face-centered cubic rhodium / PBEsol / density of states within about 0.2 eV of the Fermi energy: 1.290 states/eV per atom / Fermi-surface average of v_F: 6.187 10⁵ m/s
ordered NaAl0.5Ga0.5S0.5Se1.5 [No. 1] / AM05 / average electron effective mass: 0.25 m0
Co5Ta4 [No. 139] / SCAN / density of states within about 0.2 eV of the Fermi energy: 1.045 states/eV per atom
Co6Fe5In [No. 71] / PBEsol / distance from Fe to its farthest first-shell neighbor: 2.876 Å
CsO3RbSn2 [No. 166], +1.2% shear strain between [1-100] and [0001] / r2SCAN / directionally averaged hole effective mass (harmonic mean): 0.264 m0 / E_strained − E_unstrained: 0.186 meV atom⁻¹ / τ: 0.186 GPa
AlMoW6 [No. 123] / EAM (force field) / compression modulus: 251 GPa
trimanganese silicide [No. 223] / r2SCAN (remark: doubtful) / atomic volume: 11 Å^3/atom; vs expt.: Mn3Si (Fm-3m): volume 11.67 Å³/atom (diffraction)
ordered PdTe0.5Se1.5 [No. 7], -0.75% biaxial strain in the (010) plane / rev-vdW-DF2 / distance from Te to its farthest first-shell neighbor: 2.713 Å / strain component in the direction normal to (010): 0.953 %
AuPtSb2 [No. 164] / WC / atomic volume: 22 Å^3/atom
Mn2Fe3In4 [P-3m1], at 12 GPa / rVV10 / density of states within about 0.2 eV of the Fermi energy: 0.632 states/eV per atom / spin polarization around the Fermi energy: -17.45 % / highest spin magnetic moment among all atomic sites: 2.955 Bohr magnetons
CaGaOY2 [No. 123] / PBEsol / formation energy from the elements: -1.5 eV per atom
CaRh2S6 [No. 162] / r2SCAN / formation energy from the elements: -0.7 eV per atom
AlCoPt [No. 194] / r2SCAN (remark: doubtful) / compression modulus: 196 GPa
B4MgSn [No. 191] / PET-MAD-S 1.6 (machine-learned potential) (remark: without LO-TO splitting) / highest-frequency Γ mode without LO–TO splitting: 752 cm^-1
AlGa2LuNi4 [No. 166], +0.5% biaxial strain in the (10-10) plane / HSE06 / density of states within about 0.2 eV of the Fermi energy: 0.332 states/eV per atom / E_strained − E_unstrained: 0.389 meV atom⁻¹ / average in-plane stress (σ_xx + σ_yy)/2 (tensile > 0): 0.899 GPa
N-niobium pentoxide / HSE06 / atomic volume: 14 Å^3/atom; vs expt.: Nb2O5 (C2/c): volume 11.91 Å³/atom (diffraction)
Hf6Ta [No. 139] / PBEsol / min. optical phonon freq. at Γ (imag. as negative): 45.13 cm^-1
NiAg7 [I4/mmm] / MACE-MPA-0 (machine-learned potential) / compression modulus: 90 GPa
CS2Sc4Se [No. 2], +2.4% biaxial strain in the (001) plane / HSE06 / density of states within about 0.4 eV of the Fermi energy: 0.263 states/eV per atom / E_strained − E_unstrained: 13.10 meV atom⁻¹ / average in-plane stress (σ_xx + σ_yy)/2 (tensile > 0): 4.943 GPa
B2Mo2Ta [No. 127], +2.4% biaxial strain in the (001) plane / r2SCAN / density of states within about 0.2 eV of the Fermi energy: 0.531 states/eV per atom / average in-plane stress (σ_xx + σ_yy)/2 (tensile > 0): 13.48 GPa
brookite titanium dioxide, +1.5% biaxial strain in the (001) plane / r2SCAN / cell length a: 5.227 Å / length of lattice vector b: 9.333 Å / unit cell dimension c: 5.379 Å / mass density: 4.043 g cm⁻³ / avg. NN distance r_NN: 1.903 Å / min. Ti–1NN distance: 1.881 Å; vs expt.: TiO2 (Pbca): a = 5.145, b = 9.184, c = 5.447 Å (diffraction, on the paper's own axes); unstrained TiO2 (brookite, Pbca): density 4.17 g/cm³ (given as relative density)
Al4Co2RhRu [No. 139], -0.75% biaxial strain in the (001) plane / SevenNet-l3i5 (machine-learned potential) / E_strained − E_unstrained: 1.229 meV atom⁻¹ / average in-plane stress (σ_xx + σ_yy)/2 (tensile > 0): -2.091 GPa
scheelite-type lutetium orthovanadate, -0.8% biaxial strain in the (001) plane / PBEsol / directionally averaged hole effective mass (harmonic mean): 1.959 m0 / E_strained − E_unstrained: 1.538 meV atom⁻¹ / average in-plane stress (σ_xx + σ_yy)/2 (tensile > 0): -2.487 GPa
GaNiPt2 [No. 123] / SCAN / density of states within about 0.2 eV of the Fermi energy: 0.396 states/eV per atom / Fermi-surface average of v_F: 3.732 10⁵ m/s / spin polarization around the Fermi energy: -44.87 % / highest spin magnetic moment among all atomic sites: 0.726 Bohr magnetons